formula	symmetry	case	functional	remark	result	measured
Ta8Ni3Pt	Ibam	-	PET-OMat-S (machine-learned potential)	-	GH 79.45 GPa; VRH Young's modulus 211.9 GPa; Γ-point frequency of the computational cell's topmost phonon branch 328.0 cm⁻¹; total energy with respect to the P422-ordered phase -2.277 meV/atom; VRH Poisson's ratio 0.334; longitudinal sound speed in the polycrystalline material 4.522 km s⁻¹	-
Ca2PbBiO6	R3, rhombohedral	-	r2SCAN	-	volumetric mass density 6.702 g/cm^3; mean NN distance 2.205 angstrom; a 5.815 angstrom; cell length c 15.03 angstrom; avg. NN distance at the Pb site (6 neighbors) 2.222 angstrom	-
Li2Se2AsPS2	Pm, monoclinic	-	PET-MAD-S 1.6 (machine-learned potential)	-	heat of formation -0.67 eV per atom	-
SmScSi	I4/mmm	-1.2% biaxial strain in the (100) plane	SevenNet-l3i5 (machine-learned potential)	-	mean atomic volume 23.6 Å³ per atom	unstrained SmScSi (I4/mmm): volume = 23.48 Å³/atom (diffraction)
ZrAg5	P4/mmm, tetragonal	-	WC	-	calculated bandgap energy 0.00 eV	-
Ti2NiF9	P-3m1, trigonal	-	PBEsol	-	C44 10.98 GPa; maximum local spin moment 1.455 μ_B; VRH Poisson's ratio 0.411; longitudinal sound speed in the polycrystalline material 5.939 km s⁻¹; aggregate shear-wave velocity VS 2.307 km s⁻¹; Debye characteristic temperature from elastic data 319.1 K	-
CO2	Pbcn, orthorhombic	under 4.5 GPa	GW (G0W0@HSE06)	-	calculated bandgap energy 10.86 eV	-
La5Zn2Sn	I4/mcm, tetragonal	-	r2SCAN	-	a 8.617 angstrom; cell length c 13.26 angstrom; volumetric mass density 6.369 g/cm^3; mean NN distance 3.201 angstrom	a = 8.328, c = 14.334 Å (293 K, diffraction)
LaAsO4	I41/a	-	MACE-MPA-0 (machine-learned potential)	-	heat of formation -2.55 eV per atom	LaAsO4 (P21/c): formation enthalpy = -1556.9 kJ/mol, or -2.6894 eV/atom (298 K)
PuOI	P4/nmm, tetragonal	-	r2SCAN+D3(BJ)	doubtful	density of states N(E) averaged over approximately EF ± 0.2 eV 0.647 states/eV per atom; spin polarization near EF 100 %	-
Y3Fe2B2N3	I4/mmm, tetragonal	ferromagnetic	MS1	-	total magnetic moment per atom 0.25 μ_B/atom	-
SnTiO3	Amm2, orthorhombic	using the GeTiO3 cell parameters	LDA	-	electron effective mass 0.96 m0	-